When Cu2O (Pn-3m) is measured, the volume is 12.97 Å³/atom (diffraction).
Task: estimate the WC result for cuprite red copper oxide.
Answer: volume 12.7 Å³ per atom

Q: What does PBE give for SiC₄ (R3m, #160)?
A: The density is 3.322 g/cm³, the mean distance to the nearest neighbour is 1.618 Å, the lattice constant a is 2.777 Å, the lattice constant c is 34.18 Å and the mean distance from the Si site to its 4 nearest neighbours is 1.796 Å.

Q: What does PBE give for W₃GeSi₅ (Cm, #8) (remark: doubtful: it includes the strain energy of another functional's geometry)?
A: The formation energy is -0.26 eV per atom.

In the lab, BAs (F-43m) shows a highest zone-centre phonon of 697.7 cm⁻¹ (zinc blende, single crystal, Raman spectroscopy).
Task: estimate the GFN1-xTB (tight binding) result for cubic BAs (F-43m) (remark: without LO-TO splitting).
Answer: highest zone-center phonon frequency 703 cm⁻¹

Q: What does r2SCAN give for delta′-NbN (P63/mmc) (+2% uniaxial strain along [0001], other dimensions held)?
A: The density of states within about 0.2 eV of the Fermi level is 0.181 states/eV per atom, the mean Fermi velocity is 3.960 10⁵ m/s, the energy relative to the unstrained cell is 8.187 meV/atom and the uniaxial stress, positive in tension is 12.36 GPa.

Q: What does SevenNet-l3i5 (machine-learned potential) give for FeCoPdNi (Pmmm, #47) ([010] axis strained uniaxially by -3%)?
A: The energy relative to the unstrained cell is 3.945 meV/atom and the uniaxial stress, positive in tension is -3.388 GPa.

Task: estimate the GW (G0W0@PBE) result for ScAlN₂ (P3m1, #156) (uniaxial strain ∥ [11-20]: +3.6%, transverse dimensions constant).
Answer: computed band gap 3.85 eV

Q: What does PBE give for CaCdF₄ (P4/mmm, #123) (-1.6% biaxial strain parallel to (100)) (remark: doubtful)?
A: The lowest optical phonon at the zone centre (negative if imaginary) is 100.1 cm⁻¹.

As measured, Si3N4 (β (hP14), P63/m) at ambient pressure has a = 7.608, c = 2.911 Å. As measured, Si3N4 (β, P63/m) at ambient pressure has a density of 3.2 g/cm³ (whisker).
Q: What does PBE give for β-trisilicon tetranitride (P = 4 GPa)?
A: The lattice constant a is 7.617 Å, the lattice constant c is 2.910 Å, the density is 3.186 g/cm³, the mean distance to the nearest neighbour is 1.735 Å, the shortest distance from N to its first shell of neighbours is 1.733 Å and the longest distance from N to its first shell of neighbours is 1.739 Å.

Q: What does r2SCAN give for B₃AlN₂P₂ (P3m1, #156) (remark: doubtful)?
A: The mean electron effective mass is 0.29 electron masses.

Q: What does r2SCAN+D4 give for LaSbN₂Br₂ (Pmm2, #25) (remark: doubtful: the average over energy may be far from the value at the Fermi level itself, and can even change the other way)?
A: The density of states within about 0.2 eV of the Fermi level is 0.183 states/eV per atom.

Task: estimate the r2SCAN result for CaPd₂P₂ (I4/mmm, #139) (using the CaPd₂As₂ cell parameters).
Answer: density of states within about 0.2 eV of the Fermi level 0.428 states/eV per atom

When MgTiO3 (R-3) is measured, the band gap is 3.7 eV (298 K).
Q: What does PBE give for MgTiO₃ (magnesium titanium trioxide) (C2/m, #12)?
A: The computed smallest direct gap is 2.808 eV.

Q: What does GLLB-SC give for Ca₂SbF (R-3m, #166) (remark: doubtful)?
A: The hole mass (harmonic mean over directions) is 0.647 m_e.

Q: What does PET-OMat-S (machine-learned potential) give for NbW (Cmmm, #65) (P = 6 GPa)?
A: The lowest optical phonon at the zone centre (negative if imaginary) is 157.0 cm⁻¹.

Q: What does PET-OMat-S (machine-learned potential) give for δ-Pd₂Al₃ (+3% biaxial strain parallel to (11-20))?
A: The volume is 16.8 Å³ per atom.